KPuP2S7 (P21/c): theory against experiment

Volume: experiment: 24.21 Å³/atom (diffraction) | calculated: DFT-r2SCAN 24.91 Å³/atom